First-principles data

* full-Heusler TiRu2Ge: RPBE calculated band gap 0.00 eV
* KBiSe2 (space group R-3m), on the r2SCAN+rVV10 structure: HSE06 with spin-orbit coupling calculated band gap 1.17 eV; vs expt.: band gap = 1.09 eV (powder, diffuse reflectance)
* B1 lead sulfide, geometry optimized at the r²SCAN+rVV10 level: QSGW calculated band gap 1.07 eV; vs expt.: band gap = 0.4 eV (galena)
* Sn2Na3ClF6 (space group R-3c, no. 167): HSE06 calculated band gap 4.38 eV; vs expt.: band gap = 3.88 eV (UV-vis-NIR diffuse reflectance)
* rock salt calcium telluride: r²SCAN-L calculated band gap 1.88 eV; vs expt.: optical gap = 4.1 eV
* lutetium oxide (space group Ia-3, no. 206): MS2 calculated band gap 3.67 eV; vs expt.: band gap = 5.5 eV
* rock salt rubidium bromide: vdW-DF-cx calculated band gap 4.39 eV; vs expt.: band gap = 7.5 eV (at an uncertain temperature)
* lithium thiogermanate (space group Pnma, no. 62): HSE06 calculated band gap 3.67 eV; vs expt.: band gap = 4.13 eV (orthorhombic)
* Mn2BaSb2 (space group I4/mmm, no. 139): HSE06 calculated band gap 0.83 eV; vs expt.: band gap = 0.41 eV (tetragonal ThCr2Si2-type, four-probe electrical resistivity)
* potassium disilicate (space group Cc, no. 9): r²SCAN+rVV10 calculated band gap 5.07 eV
* SnSr2S3F2 (space group Pnma, no. 62), with r2SCAN cell and atomic positions: r²SCAN0 calculated band gap 4.16 eV; vs expt.: SnSr2S3F2 (orthorhombic): band gap = 3.06 eV
* wurtzite beryllium oxide, with r2SCAN cell and atomic positions: G0W0@PBE calculated band gap 10.78 eV; vs expt.: band gap = 10.6 eV
* Cu4O3 (space group I4_1/amd, no. 141), with r2SCAN cell and atomic positions: LC-ωPBE calculated band gap 7.64 eV; vs expt.: Cu4O3 (paramelaconite, I41/amd): optical gap = 1.75 eV (298 K, approximate, sputtered film, direct allowed transition assumed, Tauc plot)
* pyrite-type OsS2 (space group Pa-3), on the r2SCAN structure: HSE06 with spin-orbit coupling calculated band gap 0.67 eV; vs expt.: optical gap = 2.0 eV (300 K, direct)
* C-type scandium oxide, with r2SCAN cell and atomic positions: r²SCAN's gap plus its shift to 300 K, by r²SCAN's harmonic phonons, and in part a learned potential's expansion of a structure that it relaxed and DFT didn't calculated band gap 3.89 eV; vs expt.: band gap = 6.3 eV
* chalcopyrite copper gallium diselenide: B3LYP calculated band gap 1.35 eV; vs expt.: band gap = 1.67 eV (chalcopyrite, direct)